When ordered W0.25Mo0.75Se0.25Te1.75 (No. 156) is calculated with PBE0@PBE, the computed band-gap energy is 1.61 eV.
We ran PET-OMAD-S (machine-learned potential) on ordered Na0.75Li0.25Cl (No. 215) (remark: without LO-TO splitting) and found that its highest Γ-point phonon frequency is 311 cm^-1.
We ran PBE on ZrVSi (No. 129) (+4.5% shear strain between [001] and [100]) and found that its density of states within about 0.2 eV of the Fermi energy is 0.502 states/eV per atom, its elastic strain energy is 10.78 meV/atom and its stress in shear is 4.640 GPa.
We ran PBE on LiPtIn2 (Fm-3m) and found that its cell length a is 6.609 Å, its density is 9.931 g/cm³ and its avg. NN distance rNN is 2.862 Å.
As measured, unstrained MnNiO3 (R-3) has an ordered moment of 2.2 μB (for Mn, neutron diffraction). We ran PW91 on ilmenite-type MnNiO3 (+4.5% uniaxial strain along [1-100]) (remark: not the ground state) and found that its largest local magnetic moment (spin contribution) is 2.934 μ_B.
As measured, unstrained GeSe (Pnma) has a volume of 22.91 Å³/atom (diffraction). We ran rVV10 on orthorhombic GeSe (+2% biaxial strain in the (100) plane) and found that its volume per atom is 25.8 Å³/atom.
When CuGa0.5Al0.5O2 (alloy, R-3m) is measured, the band gap is 2.84 eV (optical absorption). When ordered CuGa0.5Al0.5O2 (No. 164) is calculated with AM05, the computed band-gap energy is 1.41 eV.
We ran PBE+D3(BJ) on Ga2AlAs3 (No. 156) and found that its hole effective mass mh* harmonically averaged over directions is 0.123 m_0.
We ran LDA on ordered Sc1.5Al1.5YN4 (No. 8) and found that its average electron effective mass is 0.44 m_0.
When a two-dimensional (2D) nanosheet of TaS2 is calculated with rev-vdW-DF2, the E_vac − EF is 5.24 eV.
When BaAg2S2 (No. 164) is calculated with PBEsol, the heat of formation is -0.91 eV per atom.
We ran PET-OMAD-S (machine-learned potential) on WNb2 (No. 164) (+1% biaxial strain in the (0001) plane) and found that its volume per atom is 16.9 Å³/atom.
When Ga3As2N5 (No. 119) is calculated with PBEsol, the density of states within about 0.2 eV of the Fermi energy is 0.339 states/eV per atom.
When Si (Fd-3m) is measured, the volume is 20.02 Å³/atom (diffraction). When β-tin Si is calculated with LDA, the volume per atom is 14.8 Å³/atom.
We ran PBE+U on Cr3Mn3O8 (No. 2) and found that its cell length a is 6.015 Å, its lattice constant b is 6.050 Å and its lattice parameter c is 6.076 Å.
When ordered SnS0.5Se1.5 (No. 6) is calculated with PBE+D3(BJ), the computed band-gap energy is 0.55 eV.
We ran PBEsol on vacancy-ordered double perovskite Rb2SnBr6 (-0.75% biaxial strain in the (001) plane) and found that its average electron effective mass is 0.29 m_0.
Experiment gives AuIn2 (Fm-3m) a band gap of 0 eV (a metal, no gap). We ran revPBE+D3(BJ) on fluorite-type AuIn2 and found that its computed band-gap energy is 0.00 eV.
When Ba2Bi (No. 139) (+1% biaxial strain in the (001) plane) is calculated with PBE, the volume per atom is 47.2 Å³/atom.
We ran r2SCAN on Cu2PbO2 (C2/c) (+3.38% shear strain between [001] and [010]) and found that its average electron effective mass is 0.42 m_0.
We ran PET-OMat-S+D3(BJ) (machine-learned potential) on ordered Mg0.125Zn0.875O (No. 8) (+3% uniaxial strain along [100]) and found that its volume per atom is 12.2 Å³/atom.
As measured, TiPt3 (Pm-3m) has a volume of 14.80 Å³/atom (diffraction). When Cu3Au-type TiPt3 is calculated with MACE-MPA-0 (machine-learned potential), the volume per atom is 15.3 Å³/atom.
When a two-dimensional (2D) nanosheet of CuC2N2S2 is calculated with PW91, the density of states within about 0.2 eV of the Fermi energy is 0.230 states/eV per atom.
When Rb5CuSe3 (No. 189) (+3% biaxial strain in the (11-20) plane, other dimensions held) is calculated with PET-OMat-S (machine-learned potential), the elastic strain energy is 5.146 meV/atom and the ⟨σ∥⟩ (tension positive) is 0.641 GPa.